DFT results

Calculations on SnZnCSe [I2_12_12_1] with HSE06 yield a theoretical minimum direct band gap of 0.876 eV.
With GW (G0W0 from PBE), we obtain for ordered Hf0.5Zr0.5O2 [P-4m2] (+4.5% shear strain between [001] and [110]) a theoretical minimum direct band gap of 6.039 eV.
With GW (G0W0 from PBE), we obtain for hexagonal zinc telluride [P6_3mc] a theoretical minimum direct band gap of 2.081 eV. Experiment gives ZnTe (P63mc) a band gap of 2.3 eV (nanostructure, micro-photoluminescence of single nanowires at room temperature).
With PBE0, we obtain for tetragonal caesium perrhenate [I4_1/amd] a theoretical minimum direct band gap of 6.473 eV.
With HSE03, we obtain for ZrSiO4 [F-43m] a theoretical minimum direct band gap of 6.146 eV.
With GGA-PBEsol, we obtain for a nanosheet of ordered ZrS1.25Se0.75 a theoretical minimum direct band gap of 0.663 eV.
With WC, we obtain for ordered AlP0.5As0.5 [P-4m2] a theoretical minimum direct band gap of 1.335 eV.
Calculations on B3 zinc monoxide with GW (G0W0 from LDA) yield a theoretical minimum direct band gap of 1.985 eV. As measured, ZnO (F-43m) has a band gap of 3.27 eV (zinc blende).
With GW (G0W0 from PBEsol), we obtain for cubic calcium titanium trioxide [Pm-3m] a theoretical minimum direct band gap of 3.972 eV. In the lab, CaTiO3 (orthorhombic perovskite, Pnma) shows a smallest direct gap of 3.5 eV (Gamma-Gamma, approximate).
With rev-vdW-DF2, we obtain for ordered W0.5Mo0.5Te2 [P-3m1] (-1.5% biaxial strain in the (0001) plane) a theoretical minimum direct band gap of 1.044 eV.
Calculations on ZnPb2STe2 [P3m1] with HSE06@PBE yield a theoretical minimum direct band gap of 1.530 eV.
Calculations on PaYO4 [I4_1/amd] (+1.5% biaxial strain in the (001) plane) with r2SCAN+D3(BJ) yield a theoretical minimum direct band gap of 3.267 eV.
With HSE06@PBE, we obtain for Hf2S3O [P2_1] (-2.4% biaxial strain in the (001) plane) a theoretical minimum direct band gap of 2.580 eV.
Calculations on a nanosheet of H3OBr with HSE06 yield a theoretical minimum direct band gap of 6.481 eV.
Calculations on Hf3S4Se2 [P3m1] with PBE+D3(BJ) yield a theoretical minimum direct band gap of 1.316 eV.
Calculations on HgPb3Se4 [R-3m] with LDA yield a theoretical minimum direct band gap of 0.401 eV.
With GW (G0W0 from PBE), we obtain for FePI [Pmn21] (-1% uniaxial strain along [010]) a theoretical minimum direct band gap of 0.876 eV.
Calculations on LaNaO2 [R-3m] (at 10 GPa) with HSE06+D3(BJ) yield a theoretical minimum direct band gap of 3.828 eV.
Calculations on CuCsO [Cmcm] with rSCAN yield a theoretical minimum direct band gap of 1.356 eV.
Calculations on HfSi5N8 [I-4] with LDA yield a theoretical minimum direct band gap of 3.401 eV.
With HSE06@PBE, we obtain for MoSTe [R3m] (+3.6% biaxial strain in the (0001) plane, other dimensions held) a theoretical minimum direct band gap of 1.718 eV.
Calculations on ordered PbS0.5Te0.5 [R-3m] with SCAN yield a theoretical minimum direct band gap of 0.791 eV.
Calculations on Sr2TiSnO6 [I4/m] with PBE0 yield a theoretical minimum direct band gap of 5.361 eV.
Calculations on LiPO2H2 [C2/m] with HSE06@PBE yield a theoretical minimum direct band gap of 6.782 eV.
Calculations on TaBiPb2O6 [Pmm2] with GGA-PBE yield a theoretical minimum direct band gap of 1.614 eV.
Calculations on InAuCl4 [C2/m] with B3LYP yield a theoretical minimum direct band gap of 2.257 eV.
With GGA-PBEsol, we obtain for ordered Ge0.375Si0.625 [Cm] (+3% uniaxial strain along [100]) a theoretical minimum direct band gap of 0.654 eV.
Calculations on SnCsIBr2 perovskite [P4/mmm] (-1% uniaxial strain along [110]) with GGA-PBE yield a theoretical minimum direct band gap of 0.449 eV. When unstrained SnCsIBr2 (alloy, Pm-3m) is measured, the band gap is 1.65 eV (optical absorption onset).
With revPBE, we obtain for K2NiF4-type ZrSr2O4 (+1% uniaxial strain along [110]) a theoretical minimum direct band gap of 3.373 eV.
Calculations on SrAl2TiO6 [P4/mmm] (on the lattice of SrFe2TiO6) with GGA-PBEsol yield a theoretical minimum direct band gap of 0.847 eV.
With PBE+D3, we obtain for LiAuBrI [P3m1] a theoretical minimum direct band gap of 0.875 eV.
With r2SCAN+rVV10, we obtain for AgCuAu2Na12O8 [Amm2] (-3% biaxial strain in the (001) plane, other dimensions held) a theoretical minimum direct band gap of 1.814 eV.